First-principles data

orthorhombic Ti$_3$CN$_2$ (Immm) was studied in PET-OMAD-S (machine-learned potential) (remark: without LO-TO splitting), where its top zone-centre optical mode equals 687 1/cm.

Ag at the Ir position in tetragonal Al$_2$Ir (P4/mmm) (1 out of 8) was studied in DFT-PBE, where its ΔE$_{sub}$ equals 2.8 eV.

Within PBE+D3(BJ), N substituting for O (site 1 of 3) in InAlO3 (R3m) (4.76% N) is found to have a cell length a of 3.262 Å, a c lattice constant of 18.07 Å, an average distance from the impurity site to its closest neighbour of 1.906 Å and a relative change in mean atomic volume of 0.426 %.

hexagonal Cs$_2$Cd$_2$Cl$_3$Br$_3$ (P$\bar{6}$m2) was studied in PBE0, where its calculated E$_{gap}$ equals 5.1 eV.

rhombohedral InGaSSe (R3m) was studied in r2SCAN+D3(BJ), where its cell length a equals 3.805 Å, its c lattice constant equals 24.30 Å, its crystallographic density D$_x$ equals 4.832 g/cm3, its nearest-neighbor distance averaged over all atoms equals 2.490 Å and its average spacing between adjacent layers equals 8.101 Å.

Within PET-OMat-S (machine-learned potential), rhombohedral Ge$_4$SnSiN$_8$ (R3m) is found to have a formation energy of 0.0 eV atom⁻¹.

Within DFT-PBEsol, the (001) surface of RuNiGe2 (P21) (9.5 Å film) is found to have a nearest-neighbor distance averaged over all atoms of 2.385 Å, a slab thickness between the outermost nuclei of 8.912 Å and a separation of the closest pair of atoms of 2.346 Å.

Neutral antisite Se on the Mo sublattice in trigonal TiMoS$_3$Se (P3m1) (vs. pure elements, 24 atoms/cell) was studied in PET-MAD-S 1.6 (machine-learned potential) (remark: doubtful: it includes the strain energy of another functional's geometry), where its formation enthalpy equals 5.8 eV.

When NiZn (P4/mmm) is measured, the volume is 12.19 Å³/atom (diffraction). Within DFT-PBE, β1-NiZn is found to have a volume of 12 Å3/atom.

Within rev-vdW-DF2, a (100) slab of monoclinic W$_3$Mo$_2$ (C2/m) (19.2 Å slab) (remark: doubtful: it includes the strain energy of another functional's geometry) is found to have a surface formation energy of 3.7 J/m^2.

Within DFT-PBEsol, a (010) slab of orthorhombic TiAl$_2$N$_3$ (Pmmn) (8.2 Å slab) is found to have a calculated E$_{gap}$ of 0.0 eV.

A (100) slab of monoclinic WMoSi$_4$ (C2/m) (11.8 Å slab) was studied in optB88-vdW (remark: doubtful: it includes the strain energy of another functional's geometry), where its surface formation energy equals 2.4 J/m^2.